When CsMnFeTe3 (Pmm2) is calculated with r²SCAN, the largest atomic magnetic moment is 4.23 Bohr magnetons, the saturation magnetisation μ_0M_s is 0.00 T, the magnitude of the spin polarisation of the Fermi-level density of states is 0.0 % and the energy of the lowest non-ferromagnetic order relative to the ferromagnetic state is -190 meV per magnetic atom.

When BaMnIrO6 (P312) is calculated with r²SCAN, the largest atomic magnetic moment is 2.40 Bohr magnetons and the saturation magnetisation μ_0M_s is 0.00 T.

When the Fe-Rh compound FeRh$_3$ (Pm$\bar{3}$m, cubic) is calculated with r²SCAN, the largest atomic magnetic moment is 3.38 Bohr magnetons and the magnitude of the spin polarisation of the Fermi-level density of states is 15 %.

When Sm$_2$Tc$_2$O$_6$N (I4$_1$md, tetragonal) is calculated with r²SCAN (remark: 4f moments left out), the largest atomic magnetic moment is 0.73 Bohr magnetons, the saturation magnetisation μ_0M_s is 0.00 T, the magnitude of the spin polarisation of the Fermi-level density of states is 0.0 % and the energy of the lowest non-ferromagnetic order relative to the ferromagnetic state is -52.9 meV per magnetic atom.

We ran GGA-PBE on Na3Mn2Si2O8 (P1) and found that its largest atomic magnetic moment is 3.47 Bohr magnetons, its saturation magnetisation μ_0M_s is 0.50 T, its magnitude of the spin polarisation of the Fermi-level density of states is 100 % and its energy of the lowest non-ferromagnetic order relative to the ferromagnetic state is 6 meV per magnetic atom.

We ran r²SCAN+U on Na3Cu2FeO6 (C2/m) and found that its largest atomic magnetic moment is 4.01 Bohr magnetons.

When NaFeO2 (R-3m) is measured, the saturation moment per atom is 1.25 μB (in a saturating field, pulsed-field magnetization to 25 T). When NaFeO2 (β, Pna21) is measured, the ordered moment is 4.2 μB (for Fe, 290 K). We ran r²SCAN+U on sodium iron oxide (NaFeO$_2$) (P6$_3$/mmc, hexagonal) and found that its largest atomic magnetic moment is 4.03 Bohr magnetons, its saturation magnetisation μ_0M_s is 0.00 T and its energy of the lowest non-ferromagnetic order relative to the ferromagnetic state is -2 meV per magnetic atom.

We ran r²SCAN+U on actinium cobalt manganese oxide (Ac$_2$CoMnO$_6$) (P$\bar{1}$, triclinic) and found that its largest atomic magnetic moment is 2.79 Bohr magnetons, its saturation magnetisation μ_0M_s is 0.57 T and its energy of the lowest non-ferromagnetic order relative to the ferromagnetic state is 35 meV per magnetic atom.

We ran r²SCAN on Ag$_6$O(AsO$_4$)$_2$ (I4/mmm, tetragonal) and found that its largest atomic magnetic moment is 0.37 Bohr magnetons, its saturation magnetisation μ_0M_s is 0.10 T, its magnitude of the spin polarisation of the Fermi-level density of states is 76 % and its energy of the lowest non-ferromagnetic order relative to the ferromagnetic state is 22 meV per magnetic atom.

We ran HSE06 on barium technetium oxide (BaTcO$_3$) (Pm$\bar{3}$m, cubic) and found that its largest atomic magnetic moment is 1.62 Bohr magnetons, its saturation magnetisation μ_0M_s is 0.00 T and its energy of the lowest non-ferromagnetic order relative to the ferromagnetic state is -376 meV per magnetic atom.

When lutetium iron silicide (Lu$_2$Fe$_3$Si) (P6$_3$/mmc, hexagonal) is calculated with r²SCAN, the largest atomic magnetic moment is 2.43 Bohr magnetons, the saturation magnetisation μ_0M_s is 0.00 T, the magnitude of the spin polarisation of the Fermi-level density of states is 0.0 % and the energy of the lowest non-ferromagnetic order relative to the ferromagnetic state is -87 meV per magnetic atom.

We ran r²SCAN on cubic CaNbF$_6$ and found that its largest atomic magnetic moment is 0.48 Bohr magnetons, its saturation magnetisation μ_0M_s is 0.00 T and its energy of the lowest non-ferromagnetic order relative to the ferromagnetic state is -1 meV per magnetic atom.